compound; space group; case; measured; method; remark; result
Cd2 S5 Se3 Zn6; No. 156; -; -; MACE-MPA-0 (machine-learned potential); -; "polycrystalline shear modulus in the Voigt-Reuss-Hill approximation 21.76 GPa; Hill-averaged Young's modulus 57.88 GPa; C11 88.59 GPa; C12 42.10 GPa; C13 34.33 GPa; C33 113.8 GPa"
Si7 Sn1; No. 215; -; -; GFN1-xTB (tight binding); -; "polycrystalline shear modulus in the Voigt-Reuss-Hill approximation 39.37 GPa; Hill-averaged Young's modulus 102.3 GPa; C11 124.4 GPa; C12 65.60 GPa; C44 47.89 GPa; Poisson's ratio from the Hill-averaged bulk and shear moduli 0.300"
O8 Ta3 Ti1; No. 10; -; -; PET-OMat-S (machine-learned potential); -; "polycrystalline shear modulus in the Voigt-Reuss-Hill approximation 101.9 GPa; Hill-averaged Young's modulus 264.9 GPa; Poisson's ratio from the Hill-averaged bulk and shear moduli 0.300; polycrystalline longitudinal elastic wave velocity vl 6.483 km/s; polycrystalline transverse sound velocity 3.465 km/s; ΘD (elastic) 507.3 K"
zinc metasilicate ilmenite; -; -; -; rigid-ion Morse (force field); -; "polycrystalline shear modulus in the Voigt-Reuss-Hill approximation 80.95 GPa; Hill-averaged Young's modulus 213.9 GPa; C11 378.7 GPa; C12 166.2 GPa; C13 83.62 GPa; C33 376.6 GPa"
Mn1 Se4 Sr1 Ti1; No. 74; -; -; PET-OMat-S (machine-learned potential); -; "polycrystalline shear modulus in the Voigt-Reuss-Hill approximation 18.55 GPa; Hill-averaged Young's modulus 48.99 GPa; Poisson's ratio from the Hill-averaged bulk and shear moduli 0.321; polycrystalline longitudinal elastic wave velocity vl 3.932 km/s; polycrystalline transverse sound velocity 2.019 km/s; ΘD (elastic) 226.1 K"
scandium aluminate; No. 148; -; ScAlO3 (perovskite, Pnma): shear modulus = 140 GPa (isotropic aggregate value); DFT-LDA; -; "polycrystalline shear modulus in the Voigt-Reuss-Hill approximation 105.4 GPa; Hill-averaged Young's modulus 273.1 GPa; C11 388.2 GPa; C12 184.5 GPa; C13 132.8 GPa"
potassium phosphide; No. 194; lattice fixed to that of K3As; -; DFT (PBE); -; "polycrystalline shear modulus in the Voigt-Reuss-Hill approximation 3.25 GPa; Hill-averaged Young's modulus 8.84 GPa; C11 14.81 GPa; C12 12.40 GPa; C13 3.50 GPa; C33 25.57 GPa"
2H-gallium antimonide; -; -; "GaSb (F-43m): shear modulus = 34.2 GPa (isotropic average of measured elastic constants); GaSb (sphalerite, F-43m): Young's modulus = 76 GPa"; PET-OMat-S (machine-learned potential); -; "polycrystalline shear modulus in the Voigt-Reuss-Hill approximation 27.37 GPa; Hill-averaged Young's modulus 67.88 GPa; C11 82.77 GPa; C12 28.74 GPa; C13 18.93 GPa; C33 92.97 GPa"
wurtzite indium antimonide; -; -; "InSb (F-43m): shear modulus = 22.1 GPa (isotropic average of measured elastic constants); InSb (zincblende, F-43m): Young's modulus = 61.9 GPa (isotropic polycrystal average)"; PET-MAD-S 1.6 (machine-learned potential); -; "polycrystalline shear modulus in the Voigt-Reuss-Hill approximation 20.39 GPa; Hill-averaged Young's modulus 52.93 GPa; C11 73.55 GPa; C12 32.64 GPa; C13 23.66 GPa; C33 86.32 GPa"
Mo3 Ni1; No. 221; lattice fixed to that of Fe3Ni; -; PET-OMat-S (machine-learned potential); -; "polycrystalline shear modulus in the Voigt-Reuss-Hill approximation 200.8 GPa; Hill-averaged Young's modulus 552.0 GPa; C11 842.3 GPa; C12 675.9 GPa; C44 357.1 GPa; Poisson's ratio from the Hill-averaged bulk and shear moduli 0.374"
Bi1 Hf2 Na1 O6; No. 123; -; -; SevenNet-0+D3(BJ) (machine-learned potential); -; "polycrystalline shear modulus in the Voigt-Reuss-Hill approximation 71.32 GPa; Hill-averaged Young's modulus 187.5 GPa; C11 308.2 GPa; C12 75.26 GPa; C13 104.8 GPa; C33 335.5 GPa"
copper indium diselenide; No. 160; -; "CuInSe2 (I-42d): shear modulus = 21.81 GPa (polycrystal, 295 K, from pulse-echo speeds of sound); CuInSe2 (chalcopyrite, I-42d): Young's modulus = 68.8 GPa (ultrasound)"; PET-OMat-S (machine-learned potential); -; "polycrystalline shear modulus in the Voigt-Reuss-Hill approximation 19.12 GPa; Hill-averaged Young's modulus 50.83 GPa; C11 86.56 GPa; C12 41.72 GPa; C13 26.47 GPa; C33 85.24 GPa"
Br2 Cs1 I1 Pb1; No. 74; C2/m configuration; -; PET-OMat-S (machine-learned potential); -; "polycrystalline shear modulus in the Voigt-Reuss-Hill approximation 7.49 GPa; Hill-averaged Young's modulus 19.70 GPa; highest Γ-point phonon frequency of the simulation cell 148.1 1/cm; configurational energy (P4/mmm ordering taken as zero) 0.598 meV atom⁻¹"
manganese; No. 225; -; "Mn (I-43m): Young's modulus = 201 GPa (293 K); Mn (α, complex cubic, I-43m): shear modulus = 77.6 GPa"; MEAM (force field); -; "polycrystalline shear modulus in the Voigt-Reuss-Hill approximation 39.65 GPa; Hill-averaged Young's modulus 108.4 GPa; C11 162.6 GPa; C12 123.1 GPa; C44 63.03 GPa"
Hg4Se3Te; Pmm2; -; -; DFT (PBEsol); -; "polycrystalline shear modulus in the Voigt-Reuss-Hill approximation 14.03 GPa; Hill-averaged Young's modulus 38.39 GPa; Poisson's ratio from the Hill-averaged bulk and shear moduli 0.368; polycrystalline longitudinal elastic wave velocity vl 2.903 km/s; polycrystalline transverse sound velocity 1.326 km/s; ΘD (elastic) 142.6 K"
rock-salt LuS; Fm-3m; -; -; SevenNet-l3i5 (machine-learned potential); -; "polycrystalline shear modulus in the Voigt-Reuss-Hill approximation 29.75 GPa; Hill-averaged Young's modulus 81.09 GPa; C11 196.1 GPa; C12 49.92 GPa; C44 14.62 GPa; Poisson's ratio from the Hill-averaged bulk and shear moduli 0.363"
AlIn3PSb3; R3m; on the lattice of AlIn3AsSb3; -; PET-OMat-S+D3(BJ) (machine-learned potential); -; "polycrystalline shear modulus in the Voigt-Reuss-Hill approximation 22.89 GPa; Hill-averaged Young's modulus 58.31 GPa; C11 78.53 GPa; C12 26.44 GPa; C13 22.70 GPa; C33 85.26 GPa"
wurtzite cadmium telluride; No. 186; wurtzite starting geometry; "CdTe (F-43m): shear modulus = 14.2 GPa; CdTe (zincblende, F-43m): Young's modulus = 37 GPa"; DFT (PBE); -; "polycrystalline shear modulus in the Voigt-Reuss-Hill approximation 13.40 GPa; Hill-averaged Young's modulus 35.73 GPa; C11 54.65 GPa; C12 28.80 GPa; C13 22.66 GPa"
Fe1 Pb3 S4; No. 65; -; -; SevenNet-0 (machine-learned potential); -; "polycrystalline shear modulus in the Voigt-Reuss-Hill approximation 21.89 GPa; Hill-averaged Young's modulus 58.28 GPa; Poisson's ratio from the Hill-averaged bulk and shear moduli 0.331; polycrystalline longitudinal elastic wave velocity vl 3.514 km/s; polycrystalline transverse sound velocity 1.764 km/s; ΘD (elastic) 204.8 K"
silicon-I; -; -; shear modulus = 66.2 GPa, Young's modulus = 160 GPa (roughly), C11 = 166 GPa (single crystal, 300 K), C12 = 65 GPa (298 K), C44 = 80 GPa (cubic, single crystal, 298 K, adiabatic), Poisson's ratio = 0.22 (polycrystal, polysilicon); MACE-MPA-0 (machine-learned potential); -; "polycrystalline shear modulus in the Voigt-Reuss-Hill approximation 49.19 GPa; Hill-averaged Young's modulus 124.0 GPa; C11 127.3 GPa; C12 65.87 GPa; C44 67.41 GPa; Poisson's ratio from the Hill-averaged bulk and shear moduli 0.261"
S1 Se1 Sn1; No. 156; lattice fixed to that of GeSSe; -; DFT-LDA; -; "polycrystalline shear modulus in the Voigt-Reuss-Hill approximation 35.50 GPa; Hill-averaged Young's modulus 92.71 GPa; C11 206.1 GPa; C12 71.67 GPa; C13 39.43 GPa"
wurtzite GaN; P63mc; -; shear modulus = 123 GPa (isotropic average of measured elastic constants), Young's modulus = 287 GPa (wurtzite), C11 = 377 GPa (wurtzite, single crystal, 300 K, ultrasound resonance), C12 = 145 GPa (wurtzite, single crystal, bulk), C13 = 106 GPa (wurtzite, single crystal, bulk), C33 = 398 GPa (wurtzite, single crystal, bulk); GFN1-xTB (tight binding); -; "polycrystalline shear modulus in the Voigt-Reuss-Hill approximation 52.91 GPa; Hill-averaged Young's modulus 134.4 GPa; C11 175.5 GPa; C12 64.33 GPa; C13 49.30 GPa; C33 201.1 GPa"
Al2 Cl1 Ga2 La3; No. 8; -; -; MACE-MPA-0 (machine-learned potential); -; "polycrystalline shear modulus in the Voigt-Reuss-Hill approximation 38.29 GPa; Hill-averaged Young's modulus 93.46 GPa"
As3 P1 Zn6; No. 166; -; -; PET-MAD-S 1.6 (machine-learned potential); -; "polycrystalline shear modulus in the Voigt-Reuss-Hill approximation 30.39 GPa; Hill-averaged Young's modulus 79.69 GPa; C11 112.0 GPa; C12 48.34 GPa; C13 48.26 GPa; C33 119.8 GPa"
C4 Si1 W3; No. 215; -; -; PET-OMat-S (machine-learned potential); -; "polycrystalline shear modulus in the Voigt-Reuss-Hill approximation 44.68 GPa; Hill-averaged Young's modulus 126.0 GPa; C11 282.8 GPa; C12 211.2 GPa; C44 51.81 GPa"
VNiAg; Imm2; -; -; PET-OMat-S (machine-learned potential); -; "polycrystalline shear modulus in the Voigt-Reuss-Hill approximation 48.61 GPa; Hill-averaged Young's modulus 131.3 GPa; Poisson's ratio from the Hill-averaged bulk and shear moduli 0.351; polycrystalline longitudinal elastic wave velocity vl 4.924 km/s; polycrystalline transverse sound velocity 2.359 km/s; ΘD (elastic) 329.4 K"
Hf1 Mo2 S8 Sn1; No. 12; -; -; PET-OMAD-S (machine-learned potential); -; "polycrystalline shear modulus in the Voigt-Reuss-Hill approximation 23.58 GPa; Hill-averaged Young's modulus 58.56 GPa"
Co2 Ge1 Si1 Ti2; No. 174; -; -; PET-OMat-S (machine-learned potential); -; "polycrystalline shear modulus in the Voigt-Reuss-Hill approximation 84.25 GPa; Hill-averaged Young's modulus 217.0 GPa; C11 269.4 GPa; C12 106.2 GPa; C13 133.8 GPa; C33 249.7 GPa"
wurtzite aluminum antimonide; No. 186; -; "AlSb (F-43m): shear modulus = 31.9 GPa; AlSb (zincblende, F-43m): Young's modulus = 79.4 GPa (isotropic polycrystal average)"; MACE-MPA-0 (machine-learned potential); -; "polycrystalline shear modulus in the Voigt-Reuss-Hill approximation 24.27 GPa; Hill-averaged Young's modulus 62.92 GPa; C11 85.84 GPa; C12 39.18 GPa; C13 30.78 GPa; C33 90.81 GPa"
trigonal tellurium; -; -; shear modulus = 16 GPa (trigonal), Young's modulus = 41 GPa, C11 = 33 GPa (single crystal), C12 = 8.45 GPa (single crystal), C13 = 24.9 GPa (trigonal, single crystal, constant electric field), C33 = 71.7 GPa (single crystal); DFT (PBEsol); doubtful; "polycrystalline shear modulus in the Voigt-Reuss-Hill approximation 24.04 GPa; Hill-averaged Young's modulus 59.24 GPa; C11 54.49 GPa; C12 12.90 GPa; C13 33.92 GPa; C33 90.10 GPa"
MgCo3O4; Pm; -; -; SevenNet-l3i5 (machine-learned potential); -; "polycrystalline shear modulus in the Voigt-Reuss-Hill approximation 34.63 GPa; Hill-averaged Young's modulus 94.36 GPa"
Ba1 O6 S1 Sn1; No. 216; -; -; MACE-MPA-0 (machine-learned potential); -; "polycrystalline shear modulus in the Voigt-Reuss-Hill approximation 87.37 GPa; Hill-averaged Young's modulus 210.8 GPa; C11 219.0 GPa; C12 70.08 GPa; C44 97.24 GPa; Poisson's ratio from the Hill-averaged bulk and shear moduli 0.206"